Simulation summary

We ran MACE-MPA-0 (machine-learned potential) on SrCa3S4 (Cmmm) and found that its volume is 24.5 Å^3/atom.
When ordered LaZn0.5Cd1.5 (P-6m2) is calculated with PBEsol, the volume is 24.4 Å^3/atom.
When FOSb (Pna21) is calculated with revPBE0, the calculated energy band gap is 5.50 eV.
When As2BaLiSc (I-4m2) is calculated with PBEsol, the volume is 24.3 Å^3/atom.
When AgNi4Zr (F-43m) is calculated with HSE06, the volume is 13.0 Å^3/atom.
When AlAs3Ga3P (Pmm2) (under uniaxial strain of +1.5% in the [010] direction) is calculated with PBEsol+D3, the volume is 22.3 Å^3/atom.
We ran HSE06 on Rh4SiP (R-3m) and found that its N(E) within ~0.2 eV of EF is 0.373 states/eV per atom, its isotropic shear modulus μ (Hill approximation) is 71.90 GPa, its Hill Young's modulus EH is 196.6 GPa, its elastic constant C11 is 340.1 GPa, its elastic constant C12 is 172.3 GPa and its elastic constant C13 is 224.7 GPa.
We ran HSE03 on AlFeNiTi (F-43m) (remark: doubtful) and found that its magnetic moment is 0.25 μB per atom.
When AlAsIn2P2 (P-3m1) is calculated with SG4 (remark: without LO-TO splitting), the highest optical phonon frequency at Γ is 281 cm⁻¹.
When AuO2Y (R-3m) is calculated with r2SCAN, the lowest Γ-point phonon frequency excluding acoustic modes (imaginary reported as negative) is 95.98 cm⁻¹, the average electronic part of the relative permittivity is 5.121, the directionally averaged long-wavelength refractive index is 2.263 and the birefringence (ne − no) is -0.108.
In the lab, Ga0.4Al0.6N (alloy, wurtzite, P63mc) shows a band gap of 4.72 eV (film, 295 K, optical transmission). When ordered Ga0.4Al0.6N (R3m) (pressurized to 4 GPa) is calculated with revPBE0, the calculated energy band gap is 5.09 eV.
When inverse perovskite Ce3InN is calculated with PBEsol, the magnetic moment is 0.40 μB per atom.
We ran r²SCAN+D3(BJ)-ATM on Mg2OS3 (P21) and found that its static dielectric constant ε0 is 11.4.
In the lab, BaCu2GeS4 (P31) shows a volume of 21.65 Å³/atom (diffraction). When BaCu2GeS4 (P3121) is calculated with PBEsol, the volume is 21.0 Å^3/atom.
When In2Pd3Zn (P4/mmm) (lattice fixed to that of Mg2Pd3Zn) is calculated with r²SCAN+rVV10, the N(E) within ~0.2 eV of EF is 0.358 states/eV per atom.
We ran HSE06 on Hg3MgS2Te2 (Amm2) and found that its formation energy from the elements is -0.46 eV atom⁻¹.
When GaNi4Sc (Cmmm) is calculated with BEEF-vdW, the N(E) within ~0.2 eV of EF is 0.631 states/eV per atom.
When AsBGaN (P-6m2) is calculated with rev-vdW-DF2, the isotropic shear modulus μ (Hill approximation) is 41.05 GPa, the Hill Young's modulus EH is 102.8 GPa, the elastic constant C11 is 371.0 GPa, the elastic constant C12 is 128.1 GPa, the elastic constant C13 is 2.63 GPa and the elastic constant C33 is 24.88 GPa.
As measured, SiC (P63mc) has a band gap of 2.86 eV (8H, indirect, exciton gap). We ran HISS on 8H-SiC (P63mc) and found that its calculated energy band gap is 3.18 eV.
Experimentally, KBe2BO3F2 (R32) has an optical gap of 8.43 eV (UV absorption edge). We ran HSE06@PBE on KBe2BO3F2 (R32) and found that its calculated energy band gap is 8.03 eV.
When Ba3HfO9TiZr (P3m1) (biaxial ε∥ = +2%, (0001) plane) is calculated with PBEsol, the lowest Γ-point phonon frequency excluding acoustic modes (imaginary reported as negative) is 74.82 cm⁻¹.
When Ca3Ga2Pb6Sr (R3m) is calculated with PET-OMat-S (machine-learned potential), the lowest Γ-point phonon frequency excluding acoustic modes (imaginary reported as negative) is -36.59 cm⁻¹.
When InRu2W (P4/mmm) is calculated with LDA, the bulk resistivity × MFP, basal plane is 7.957 10⁻¹⁶ Ω m² and the ρ × λ parallel to the c axis is 7.436 10⁻¹⁶ Ω m².
When MoO6RbSe (P312) (under uniaxial strain of +2% in the [11-20] direction) is calculated with r2SCAN, the calculated energy band gap is 0.00 eV.
We ran GFN1-xTB (tight binding) on As4BIn4P (Imm2) and found that its volume is 24.2 Å^3/atom.
When NNb (I41md) (biaxial ε∥ = +1.2%, (001) plane) is calculated with PBEsol+DMFT, the largest persistent d-electron local moment in the paramagnet is 0.057 μ_B and the maximum instantaneous local moment of a d shell is 1.573 μ_B.
When ordered Ga0.8Al0.2N (I-4m2) (pressurized to 8 GPa) is calculated with r2SCAN, the unit-cell parameter a is 3.130 Å, the unit-cell edge length c is 22.08 Å, the crystal density is 5.772 g/cm3, the average nearest-neighbour interatomic distance is 1.909 Å, the minimum first-shell coordination distance d_min of Al is 1.873 Å and the first-shell Al bond distance (max.) is 1.873 Å.
We ran r2SCAN on GaAl5Sb6 (Pmm2) (remark: without LO-TO splitting) and found that its highest optical phonon frequency at Γ is 338 cm⁻¹.
When F3OW (Cmcm) (ε_biax = +2.4% in the (100) plane, all other strains zero) is calculated with optB88-vdW, the N(E) within ~0.2 eV of EF is 0.892 states/eV per atom, the E_strained − E_unstrained is 18.48 meV/atom and the average in-plane stress (tensile positive) is 8.966 GPa.
We ran r2SCAN on Si2S3O (C2) and found that its average electronic part of the relative permittivity is 4.099 and its directionally averaged long-wavelength refractive index is 2.025.
When AcHKP (P4/nmm) is calculated with PBEsol, the lowest Γ-point phonon frequency excluding acoustic modes (imaginary reported as negative) is 75.21 cm⁻¹.
When InGa3Al4As8 (R3m) is calculated with MACE-MPA-0 (machine-learned potential), the elastic constant C44 is 26.44 GPa, the Hill-averaged Poisson ratio is 0.307, the Vickers hardness HV from an empirical formula is 4.698 GPa, the polycrystalline P-wave velocity is 5.020 km s⁻¹, the polycrystalline transverse sound velocity is 2.650 km s⁻¹ and the ΘD (elastic) is 305.1 K.